DFT results

CsRh3Pb3 in R-3m | r²SCAN | formation energy 0.1 eV per atom
CsCuHg2I6 in P2_1 | r²SCAN+rVV10 | density 5.71 g/cm³ | cohesive energy 2.09 eV/atom
CuI in Fm-3m | vdW-DF-cx | net magnetic moment 0.0 μB per atom
Mn2FeH6 in Fm-3m | r²SCAN | formation energy -0.1 eV per atom
LiRuO2F2 in P-42_1m | r²SCAN | formation energy -2.0 eV per atom
Ta3Co2B4 in C2/m | GGA-PBE | density 12.43 g/cm³ | energy above competing phases 39 meV/atom | cohesive energy 7.25 eV/atom | states at Fermi level 0.51 per eV per atom
Ni4CrCl10 in C2/m | r²SCAN+U+rVV10 | spin polarisation of a current along its best direction 0.0 % | largest altermagnetic splitting 0.00 eV | mean altermagnetic splitting 0.000 eV
TcCl4 (technetium tetrachloride) in P2/c | r²SCAN+rVV10 | density 3.27 g/cm³ | cohesive energy 3.42 eV/atom [experiment: TcCl4 (Pbca): density 3.3 g/cm³]
BiSc2S3Br3 in P21/m | r²SCAN+rVV10 | formation energy -1.6 eV per atom
ordered CsSr0.5Ca0.5Br3 in I4/m | r²SCAN+rVV10 | density 3.83 g/cm³ | cohesive energy 3.73 eV/atom
SrThF6 in C2/m | r²SCAN | net magnetic moment 0.0 μB per atom
Pt2MnAl in Fm-3m | r²SCAN | volume 15 Å³ per atom
Sr2C3ON4(CO3) in P1 | r²SCAN | formation energy -1.3 eV per atom
Tl2HgSnS4 in I-42m | r²SCAN (remark: the crystal is unstable) | energy given off on taking up O2 4.10 eV per molecule
NaBa2NpO6 in Fm-3m | r²SCAN | density 6.69 g/cm³ | energy above competing phases -20 meV/atom | cohesive energy 5.55 eV/atom
TaW2N2 in P6_3/mmc | r²SCAN | bulk modulus 368 GPa
LuAsOBr in P-3m1 | r²SCAN+rVV10 | calculated band gap 1.7 eV
KAuO2 (potassium aurate) in Cmcm | GGA-PBE | density 5.40 g/cm³ | cohesive energy 3.37 eV/atom [experiment: KAuO2 (Pmmm): density 7.06 g/cm³ (X-ray powder diffraction)]
TlTaS3 in Pnma | r²SCAN | density 6.73 g/cm³ | energy above competing phases -26 meV/atom | cohesive energy 4.74 eV/atom
ordered Na0.5Li0.5CuO in Imm2 | r²SCAN | formation energy -1.2 eV per atom
CoTe (cobalt(II) telluride) in P6_3/mmc, double counting: fixed, kelvin: 600 | PBEsol+DMFT at 600 K with a fixed double counting, paramagnetic | paramagnet's gap by DMFT 0.0 eV | mass enhancement by DMFT 2.3 | electronic heat capacity coefficient γ by DMFT, per formula unit 10.0 mJ/(mol K²) | paramagnet's largest lasting local moment along one axis by DMFT 0.7 μB | largest instantaneous local moment along one axis by DMFT 1.51 μB
NaBe2AlTe4 in Pc | r²SCAN+rVV10 | formation energy -0.5 eV per atom
Rb4RuO4 in C2/m | r²SCAN | volume 21 Å³ per atom
Ba2CrRuO6 in P-6m2 | r²SCAN+U | density 6.46 g/cm³
CrV4O6 in C2/m | r²SCAN+U | volume 10 Å³ per atom
NaAuO2 (sodium aurate) in C2/m | DD-r²SCANH with spin-orbit coupling | calculated band gap 3.8 eV
KNa2Sb in Fm-3m | DD-RSH-CAM with spin-orbit coupling | calculated band gap 1.6 eV [experiment: band gap 1.0 eV (cubic, p-type photocathode)]
V4Se5S4I4 in P4/nmm | r²SCAN+D4 | net magnetic moment 0.0 μB per atom
Li3Co2Si2 in R-3m | r²SCAN (remark: the magnetic order is undecided) | largest atomic moment 0.20 μB | magnetisation 0.04 T | size of the spin polarisation at Fermi level 35 % | lead of parallel spins over the best other order 3.2 meV per magnetic atom
TiFeH in Pmma, NSP calculation | r²SCAN | formation energy -0.2 eV per atom
Li4PbSnS4 in P3m1 | HSEsol | formation energy -1.0 eV per atom
LaCrO3 (lanthanum chromium oxide) in Pnma | GGA-PBE | largest atomic moment 2.23 μB | magnetisation 0.00 T | lead of parallel spins over the best other order -97 meV per magnetic atom [experiment: ordered moment 2.8 μB (powder, for Cr, neutron diffraction)]